crystal, symmetry, case, method, volume [Å^3/atom], observed
ordered LiZnAs0.25P0.75, No. 8, -, MACE-MPA-0+D3(BJ) (machine-learned potential), 15.0, -
HfNi4Ga, No. 65, -, optB88-vdW, 13.3, -
gamma-tellurium dioxide, -, -1.2% uniaxial strain along [100], r²SCAN+rVV10, 15.0, unstrained TeO2 (P212121): volume = 15.23 Å³/atom (diffraction)
hexagonal β-CuCNS, -, -0.5% biaxial strain in the (10-10) plane, GGA-PBEsol, 16.5, unstrained CuCNS (Pbca): volume = 16.53 Å³/atom (diffraction)
Ruddlesden-Popper Ba2ZrO4, I4/mmm, -, vdW-DF, 17.9, volume = 17.16 Å³/atom (diffraction)
HfNi2Ga, Immm, -, BEEF-vdW, 14.2, HfNi2Ga (Fm-3m): volume = 13.81 Å³/atom (diffraction)
YCo4Ga, No. 216, -2% uniaxial strain along [001], HSE, 15.1, -
AgAl4, No. 166, -, HSE, 16.5, -
BiSb3Se2Te4, No. 6, -, PBEsol+D3(BJ), 28.7, -
LiBeP, No. 129, -, PBEsol+D3(BJ), 12.1, volume = 13.15 Å³/atom (diffraction)
ordered Ag2PtIn0.5Al0.5, No. 187, -, r²SCAN, 18.3, -
CdInGaSe2Te2, No. 5, -1.2% uniaxial strain along [001], GGA-PBEsol, 30.1, -
Mg3HgO4, P-6m2, -, SevenNet-0 (machine-learned potential), 13.4, -
In2AlNSb2, No. 156, -, r²SCAN, 26.0, -
C3IN, No. 11, -, HSE06+D3, 23.1, -
Sc3Ni2Zn, No. 123, +1.2% biaxial strain in the (100) plane, BLYP, 17.3, -